1. D022 HfAl3 (I4/mmm): HSE06 hybrid DFT (remark: without LO-TO splitting) highest zone-center phonon frequency 333 cm-1
2. silver gold selenide Ag3AuSe2 (R32, #155): DFT-LDA (remark: doubtful: it includes the strain energy of another functional's geometry) formation energy 0.1 eV/atom; vs measured: Ag3AuSe2 (I4132): formation enthalpy -77.17 kJ/mol (powder, 298.15 K, EMF of solid-state galvanic cells)
3. TiTaNi2Al4 intermetallic (Pmm2, #25), -1% uniaxial strain parallel to [001]: PET-OMat-S (machine-learned potential) energy relative to the unstrained cell 0.674 meV/atom, uniaxial stress, positive in tension -1.443 GPa
4. MgS (P42/mnm), at 6 GPa: PET-OMat-S (machine-learned potential) mean lattice thermal conductivity at 300 K 29.63 W/(m K), mean lattice thermal conductivity at 300 K with a single isotope of each element 31.49 W/(m K)
5. BeZnCd2SeTe3 (Amm2): DFT (PBEsol) mean electron effective mass 0.10 m_e
6. SrMgGa2Al (I-4m2): PET-OMAD-S (machine-learned potential) lowest optical phonon at the zone centre (negative if imaginary) 93.02 cm⁻¹
7. Cu3Au-type MnNi3, +1% uniaxial strain parallel to [001]: r²SCAN+rVV10 calculated band gap 0.0 eV; vs measured: unstrained MnNi3 (ordered fcc, Pm-3m): band gap 0 eV (metallic, no gap)
8. potassium silver oxide KAgO2 (C2/c, #15): HSE06 hybrid DFT calculated band gap 2.9 eV
9. NaIr2 intermetallic (Fd-3m, #227), constrained to the NaPt2 lattice: HSE06 hybrid DFT density of states within about 0.2 eV of the Fermi level 0.638 states/eV per atom
10. titanium molybdenum antimonide Ti2MoSb (P4/mmm, #123): DFT-LDA density of states within about 0.2 eV of the Fermi level 0.785 states/eV per atom, mean Fermi velocity 3.279 10⁵ m/s
11. tantalum niobium phosphide TaNb2P3 (Imm2, #44): r2SCAN meta-GGA volume 16 Å³/atom
12. chalcopyrite zinc germanium diarsenide (I-42d, #122), -3% strain along [100], no Poisson relaxation: SevenNet-0 (machine-learned potential) energy relative to the unstrained cell 4.962 meV/atom, uniaxial stress, positive in tension -2.264 GPa
13. gallium aluminum nitride GaAl3N4 (C2/m, #12): MS2 volume 8 Å³/atom
14. CdAg intermetallic (R-3m, #166): DFT (PBEsol) resistivity from phonons at 300 K (in the basal plane) 4.101 μΩ cm, resistivity from phonons at 300 K (along c) 3.875 μΩ cm, electron-phonon coupling constant λ 0.269, electrons' mean free path at 300 K 23.90 nm; vs measured: CdAg (Pm-3m): resistivity 6.6 μΩ cm (298 K)
15. Hf3TaIn8 intermetallic (I4/mmm, #139): r2SCAN meta-GGA volume 23 Å³/atom
16. potassium iridium sulfide KIrS2 (P-3m1, #164): DFT (PBEsol) elastic Debye temperature 318.1 K